| Compound | Symmetry | Functional | Remark | V/N [Å^3/atom] | expt. |
|---|---|---|---|---|---|
| Heusler alloy TiRu2Ge | - | LAK | - | 14.2 | - |
| C15 Co2Ta | Fd-3m, #227 | PBE | - | 12.7 | volume 12.59 Å³/atom (diffraction) |
| PrNi5 | P6/mmm | vdW-DF2 | - | 15.5 | volume 14.12 Å³/atom (diffraction) |
| orthorhombic ScSI | Pmmn, #59 | B3LYP | it relaxed far from the starting structure | 48.8 | - |